DFT results

table salt (#225) (lattice fixed to that of NaBr) was studied in HSE06@PBE, where its calculated E_gap equals 5.68 eV. Experiment gives unstrained NaCl (phase not stated) a band gap of 8.5 eV (approximate, exciton absorption not clearly separated, optical absorption).

defect chalcopyrite ZnGa2S4 (I-4) was studied in MACE-MPA-0+D3(BJ) (machine-learned potential), where its formation enthalpy equals -0.84 eV/atom.

Zn₅HgSe₂Te₄ (#156) was studied in DFT-PBE, where its formation enthalpy equals -0.45 eV/atom.

Within PET-MAD-S 1.6 (machine-learned potential), In₄AsN₃ (#215) (uniaxial strain ∥ [111]: +2.25%) is found to have an average volume per atom of 18.5 Å^3/atom.

LaPt₅ (#191) (uniaxial strain ∥ [11̄00]: -1.6%) was studied in DFT-r2SCAN, where its lattice constant a equals 5.367 Å, its lattice parameter c equals 4.420 Å, its D_calc equals 16.59 g/cc, its mean nearest-neighbour (NN) spacing equals 2.753 Å, its smallest first-neighbour distance of platinum equals 2.683 Å and its longest Pt–neighbour distance in the first coordination sphere equals 2.732 Å. In experiments on unstrained LaPt5 (P6/mmm), a = 5.39, c = 4.38 Å (quoted from Pearson's handbooks).

Within CHGNet 0.3.0 (machine-learned potential), Sr₂ZrTiO₆ (#123) (external pressure of 5 GPa) (remark: without LO-TO splitting) is found to have a highest-frequency Γ mode without LO–TO splitting of 848 cm^-1.

TlScF₄ (#123) was studied in DFT-PBE, where its electron effective mass m* equals 0.59 mₑ.

B1 lanthanum arsenide was studied in DFT-r2SCAN, where its average volume per atom equals 29.8 Å^3/atom. In experiments on it, the volume is 29.09 Å³/atom (diffraction).

Within PET-OMat-S (machine-learned potential), MoSiC₂ (#156) (uniaxial strain ∥ [0001]: +1.5%) is found to have a total energy per atom referenced to zero strain of 2.537 meV per atom and an axial stress under uniaxial loading (tensile positive) of 4.206 GPa.

Within DFT-r2SCAN, In₃Na₅O₄ (#65) (remark: doubtful: it includes the strain energy of another functional's geometry) is found to have a formation enthalpy of -1.07 eV/atom.

Within PET-MAD-S 1.6 (machine-learned potential), gray tin (tin) is found to have an average volume per atom of 35.6 Å^3/atom. As measured, it has a volume of 34.19 Å³/atom (diffraction).

Within DFT-PBE, MgSbF₅ (#14) (ε_biax = +0.8% in the (010) plane) (remark: doubtful) is found to have a harmonic mean of the directional hole effective masses of 3.140 mₑ.

HfZrN2 (P4/mmm) (+1.6% biaxial strain in the (001) plane) was studied in DFT-PBEsol (remark: without LO-TO splitting), where its highest-frequency Γ mode without LO–TO splitting equals 539 cm^-1.

boron antimonide (#216) was studied in PET-OMat-S+D3(BJ) (machine-learned potential), where its average volume per atom equals 17.8 Å^3/atom.

In2PAs (P3m1) (-1.5% uniaxial strain along [0001], other dimensions held) was studied in DFT (LDA) (remark: without LO-TO splitting), where its highest-frequency Γ mode without LO–TO splitting equals 319 cm^-1.

KBaTiNbO6 (F-43m) was studied in MACE-MPA-0 (machine-learned potential), where its average volume per atom equals 13.2 Å^3/atom.

Within MACE-MPA-0 (machine-learned potential), ZrNiSi₂ (#26) (remark: without LO-TO splitting) is found to have a highest-frequency Γ mode without LO–TO splitting of 326 cm^-1.

SnGe₅C₂ (#156) was studied in optB86b-vdW, where its near-Fermi-level density of states (DOS, window half-width ≈ 0.2 eV) equals 0.239 states/eV per atom.

Within PBEsol+SOC, B2 iron rhodium is found to have a near-Fermi-level density of states (DOS, window half-width ≈ 0.2 eV) of 1.023 states/eV per atom, an average Fermi velocity of 2.891 10⁵ m/s and a largest atomic spin magnetic moment of 3.210 μ_B. In the lab, it shows an ordered moment of 3.17 μB (CsCl type, for Fe, ferromagnetic state above 320 K, near-equiatomic).

WTiSi₂ (#44) (uniaxial strain ∥ [001]: -0.5%) was studied in DFT-PBEsol, where its near-Fermi-level density of states (DOS, window half-width ≈ 0.2 eV) equals 0.361 states/eV per atom, its average Fermi velocity equals 5.301 10⁵ m/s, its total energy per atom referenced to zero strain equals 0.255 meV per atom and its axial stress under uniaxial loading (tensile positive) equals -0.893 GPa.

ZrSiC₂ (#156) (ε_biax = +0.8% in the (0001) plane) was studied in PET-OMat-S (machine-learned potential), where its average volume per atom equals 13.7 Å^3/atom.

Heusler MnNi2Ge (Fm-3m) was studied in DFT-PBE, where its lowest optical phonon frequency at Γ (imaginary shown as negative) equals 131.2 cm^-1.

sodium ferrate (#63) (biaxially strained by -2.4% in the (001) plane, cell otherwise fixed) was studied in DFT-r2SCAN, where its net spin moment equals 0.29 μ_B/atom.

Within DFT-PBEsol, Cu₃Zn₂Al₅ (#8) (uniaxial strain ∥ [001]: +2.4%, transverse dimensions constant) is found to have a near-Fermi-level density of states (DOS, window half-width ≈ 0.2 eV) of 0.289 states/eV per atom, a total energy per atom referenced to zero strain of 3.431 meV per atom and an axial stress under uniaxial loading (tensile positive) of 3.021 GPa.